DFT results

C11H24Cl6Ga2Te2 in No. 2 by HSE06+D3 -> lattice parameter along the a axis 6.569 Å, unit cell dimension b 12.82 Å, c 14.38 Å, ρ 2.112 g/cc, mean NN distance 1.349 Å, distance from carbon to the closest atom in its first coordination shell 1.089 Å [expt.: a = 6.435, b = 13.119, c = 14.261 Å (100 K, X-ray diffraction, on the paper's own axes)]
CH6BF4N3 in No. 160, at 6 GPa by HSE06+D3 -> lattice parameter along the a axis 7.156 Å, c 7.482 Å, ρ 2.205 g/cc, mean NN distance 1.155 Å, distance from fluorine to the closest atom in its first coordination shell 1.379 Å, longest F–neighbour distance in the first coordination sphere 1.401 Å [expt.: CH6BF4N3 (R3m) at ambient pressure: a = 7.452, c = 9.105 Å (diffraction)]
Cd3MgSeTe3 in No. 156, -2.4% biaxial strain in the (0001) plane by hybrid DFT (HSE06) -> lattice parameter along the a axis 4.440 Å, c 15.15 Å, ρ 5.287 g/cc, mean NN distance 2.736 Å, distance from magnesium to the closest atom in its first coordination shell 2.753 Å, longest Mg–neighbour distance in the first coordination sphere 2.792 Å
RhMo2Ta3 in No. 123 by DFT (r2SCAN) -> lattice parameter along the a axis 3.218 Å, c 9.548 Å, ρ 14.06 g/cc, mean NN distance 2.757 Å
Zr2Al2TeSe in No. 99 by DFT (r2SCAN) -> lattice parameter along the a axis 4.557 Å, c 6.355 Å, ρ 5.573 g/cc, mean NN distance 2.681 Å, distance from selenium to the closest atom in its first coordination shell 2.542 Å, longest Se–neighbour distance in the first coordination sphere 3.225 Å
chalcopyrite AlAgS2, at 2 GPa by hybrid DFT (HSE06) -> lattice parameter along the a axis 5.690 Å, c 10.26 Å, ρ 3.980 g/cc, mean NN distance 2.319 Å, distance from sulfur to the closest atom in its first coordination shell 2.243 Å, longest S–neighbour distance in the first coordination sphere 2.546 Å [expt.: AlAgS2 (chalcopyrite, I-42d) at ambient pressure: a = 5.707, c = 10.28 Å (298 K), density = 3.94 g/cm³]
YBa5C6 in No. 12, -1.5% uniaxial strain along [010] by DFT-PBEsol -> lattice parameter along the a axis 6.867 Å, unit cell dimension b 11.90 Å, c 6.994 Å, ρ 5.255 g/cc, mean NN distance 2.581 Å, distance from carbon to the closest atom in its first coordination shell 2.374 Å
GeSc4Se7 in No. 164, +1.5% uniaxial strain along [11-20] by r²SCAN+rVV10 -> lattice parameter along the a axis 3.885 Å, c 21.97 Å, ρ 4.614 g/cc, mean NN distance 2.670 Å, distance from selenium to the closest atom in its first coordination shell 2.603 Å, longest Se–neighbour distance in the first coordination sphere 2.883 Å
CrBaF6 in No. 225, spins parallel by DFT-PBEsol -> lattice parameter along the a axis 8.765 Å, ρ 2.992 g/cc, mean NN distance 1.915 Å
InAuCuPd in No. 47 by DFT (r2SCAN) -> lattice parameter along the a axis 3.869 Å, unit cell dimension b 3.971 Å, c 4.183 Å, ρ 12.45 g/cc, mean NN distance 2.772 Å, distance from palladium to the closest atom in its first coordination shell 2.772 Å
W3NbS7Se in No. 156, -0.75% biaxial strain in the (0001) plane by r²SCAN+D3(BJ) -> lattice parameter along the a axis 3.202 Å, c 24.77 Å, ρ 7.154 g/cc, mean NN distance 2.426 Å, distance from sulfur to the closest atom in its first coordination shell 2.402 Å, longest S–neighbour distance in the first coordination sphere 2.442 Å
GaPd2Ti2Sb in No. 40, at 2.5 GPa by DFT (r2SCAN) -> lattice parameter along the a axis 8.517 Å, unit cell dimension b 8.543 Å, c 12.04 Å, ρ 7.583 g/cc, mean NN distance 2.557 Å, distance from titanium to the closest atom in its first coordination shell 2.462 Å
NiHfGe2 in No. 31 by DFT (r2SCAN) -> lattice parameter along the a axis 3.881 Å, unit cell dimension b 6.069 Å, c 5.439 Å, ρ 9.915 g/cc, mean NN distance 2.465 Å, distance from germanium to the closest atom in its first coordination shell 2.384 Å
N-Nb2O5 in C2/m, +3% biaxial strain in the (100) plane by hybrid DFT (HSE06) -> lattice parameter along the a axis 28.51 Å, unit cell dimension b 3.898 Å, c 18.19 Å, ρ 4.370 g/cc, mean NN distance 1.858 Å, distance from niobium to the closest atom in its first coordination shell 1.728 Å [expt.: unstrained Nb2O5 (phase not stated): density = 4.55 g/cm³]
K3SeO4F in No. 140 by hybrid DFT (HSE06) -> lattice parameter along the a axis 7.389 Å, c 11.53 Å, ρ 2.946 g/cc, mean NN distance 2.128 Å
CdBa2H6 in No. 139 by DFT (r2SCAN) -> lattice parameter along the a axis 4.230 Å, c 14.92 Å, ρ 4.888 g/cc, mean NN distance 2.252 Å